First-principles data

rev-vdW-DF2 gives C2 Ta1 Zr1 (#166) (-1.2% [0001] uniaxial strain) a volume of 11.8 Å³/atom.

MACE-MPA-0 (machine-learned potential) gives C2 Mo1 Ta1 (#164) an elastic stiffness c44 of 174.8 GPa, a Poisson's ratio (Voigt–Reuss–Hill average) of 0.310, a longitudinal wave speed c<sub>L</sub> in a polycrystal of 7.530 km s⁻¹, a polycrystalline transverse sound velocity of 3.948 km s⁻¹ and a Debye temperature (elastic) of 590.2 K.

DFT (PBEsol) gives Ag3 Sn2 Zn3 (#6) (under biaxial strain of +0.5% in the (010) plane) an electronic density of states near the Fermi level (within about 0.2 eV) of 0.290 states/eV per atom, a total energy per atom referenced to zero strain of 0.148 meV per atom and an average in-plane normal stress (+ tensile, − compressive) of 0.454 GPa.

DFT (PBEsol) predicts that cubic potassium hexabromoosmate(IV) (+2% [001] uniaxial strain) has an electronic density of states near the Fermi level (within about 0.2 eV) of 0.529 states/eV per atom, a spin polarization near E<sub>F</sub> of -95.33 %, a max. atomic spin moment m<sub>s</sub> of 1.395 Bohr magnetons, a total energy per atom referenced to zero strain of 0.480 meV per atom and a tension-positive uniaxial stress of 0.275 GPa.

PET-OMAD-S (machine-learned potential) predicts that Ag1 Pt1 Rh3 (#160) has a formation energy per atom of 0.10 eV per atom.

DFT (PBE) predicts that hcp Re (P63/mmc) (remark: without LO-TO splitting) has an ω<sub>max</sub>(Γ) of 114 cm^-1.

mBJ predicts that W2Se3Te (P3m1) (at 8 GPa) has a directional harmonic mean hole mass ⟨1/m<sub>h</sub>*⟩⁻¹ of 0.747 m₀.

GFN1-xTB (tight binding) predicts that C3 Ge1 Si3 Sn1 (#156) (pressurized to 1 GPa) has an electronic density of states near the Fermi level (within about 0.4 eV) of 0.111 states/eV per atom.

MACE-MPA-0 (machine-learned potential) gives Al5 In1 N6 (#156) (+5.4% shear, axes [0001] and [11-20]) a total energy per atom referenced to zero strain of 7.580 meV per atom and a τ of 3.963 GPa.

DFT-LDA predicts that YScAl2N4 (Pmm2) has a directional harmonic mean hole mass ⟨1/m<sub>h</sub>*⟩⁻¹ of 0.414 m₀.

In the lab, unstrained ZnS (F-43m) shows a highest zone-centre phonon of 276.9 cm⁻¹ (inelastic neutron scattering at room temperature). Stillinger-Weber (force field) predicts that zinc-blende ZnS (#216) (under biaxial strain of -1.2% in the (001) plane) (remark: without LO-TO splitting) has an ω<sub>max</sub>(Γ) of 478 cm^-1.

PBE+D3 predicts that Au4Ge3 (R-3m) (remark: doubtful: it relaxed to a cell whose proportions differ from the given one's by over 8%) has a volume of 19.3 Å³/atom.

SevenNet-0 (machine-learned potential) gives B3 Co4 (#15) a formation energy per atom of -0.34 eV per atom.

Measurements on CrCl3 (rhombohedral low-temperature phase, R-3) find a saturation moment per atom of 0.75 μB (in a saturating field, 2 K, magnetization). DFT-LDA predicts that chromium trichloride (CrCl<sub>3</sub>) (#153) has a net spin moment of 0.75 μB/atom.

Measurements on unstrained CsH2PO4 (P21/m) find a static permittivity of 6.15 (285 K, at 9.5 GHz). DFT (PBEsol) gives ferroelectric CDP ((001) biaxial strain, ε<sub>∥</sub> = -2.4%, ε<sub>⊥</sub> = 0) a static k value of 8.1.

PBE+D3(BJ) gives RbSn2PCl6 (P4/mmm) (-2.4% biaxial strain in the (100) plane) a calculated VBM–CBM gap of 0.00 eV.